1. Be1 Cu2 Ge1 Se4 (space group I4̄): r²SCAN+D3(BJ) average volume per atom 19.9 Å^3/atom
2. B1 Cu1 La1 N1 (space group P4/nmm): r²SCAN average volume per atom 13.6 Å^3/atom
3. Al1 Ir1 Ni1 Ta1 (space group R3m): HISS electronic density of states near the Fermi level (within about 0.4 eV) 0.495 states/eV per atom
4. Co3 Ru1 Sc2 (space group R3̄m): HSE electronic density of states near the Fermi level (within about 0.2 eV) 0.355 states/eV per atom, spin polarization around the Fermi energy -14.35 %, largest local spin magnetic moment μ_spin 2.067 μ_B
5. beta-Sn (space group I41/amd), -1% biaxial strain in the (110) plane: DFT-LDA electronic density of states near the Fermi level (within about 0.2 eV) 0.481 states/eV per atom, avg. Fermi velocity vF 12.56 10⁵ m/s, direction-averaged ωp 9.272 eV, directionally averaged resistivity–mean free path product 8.323 10⁻¹⁶ Ω m², strain energy Es 1.942 meV per atom, mean biaxial stress (tension positive) -1.168 GPa
6. SnSiGe2 (space group Pmm2): TPSS average volume per atom 25.7 Å^3/atom
7. Ta4HfNb3C4 (space group P1): SevenNet-l3i5 (machine-learned potential) VRH shear modulus G 87.40 GPa, VRH-averaged elastic modulus E 232.0 GPa, ω_max(Γ) of the simulation cell 657.6 cm⁻¹, excess enthalpy over a mechanical mixture of C2/m TaNbC and C2/m TaHfC -2.113 meV per atom, Poisson's ratio (Hill) 0.327, aggregate compressional wave velocity VP 5.369 km s⁻¹
8. Ag1 Al1 S2 Se2 Zn2 (space group Fmm2): DD-RSH-CAM calculated band-gap energy 3.13 eV
9. chalcopyrite silver gallium telluride, -2.25% axial strain along [110] at fixed cross-section: evGW@r²SCAN calculated band-gap energy 1.41 eV [experiment: unstrained AgGaTe2 (I-42d): band gap = 1.32 eV]
10. Nb1 S4 Sc1 (space group C2/m): r²SCAN average volume per atom 24.7 Å^3/atom
11. Ti4 W1 (space group C2/m): HSE03 bulk elastic modulus 141 GPa
12. Fe2 Ni1 Sn1 (space group F4̄3m): GGA-PBEsol electronic density of states near the Fermi level (within about 0.2 eV) 0.823 states/eV per atom, avg. Fermi velocity vF 3.218 10⁵ m/s, spin polarization around the Fermi energy -48.32 %, VRH shear modulus G 49.67 GPa, VRH-averaged elastic modulus E 135.8 GPa, elastic stiffness constant C11 190.6 GPa
13. YNbO₄ (yttrium niobate) (space group C2/m): HSE mass per unit volume 4.498 g/cc, mean NN distance 1.958 Å, lattice parameter along the a axis 13.44 Å, lattice constant b 3.959 Å, c-axis lattice parameter 7.112 Å, β angle of the conventional unit cell 106.4 deg [experiment: YNbO4 (C2/c): density = 5.52 g/cm³]
14. Au1 Cs5 O2 Te1 (space group P4/mmm): GGA-PBEsol elastic stiffness constant C33 45.87 GPa, elastic stiffness constant C44 5.53 GPa, Poisson's ratio (Hill) 0.321, aggregate compressional wave velocity VP 2.499 km s⁻¹, S-wave velocity of the polycrystalline material 1.282 km s⁻¹, Debye temperature from elastic constants 127.8 K
15. Mo1 Te6 Ti2 (space group C2/m): MACE-MPA-0 (machine-learned potential) (remark: doubtful: it includes the strain energy of another functional's geometry) E_f -0.53 eV per atom
16. Cs2NaNbSe4 (space group I-42m): SevenNet-0 (machine-learned potential) lowest q = 0 optical phonon frequency ν_opt (minus sign if imaginary) 28.27 cm⁻¹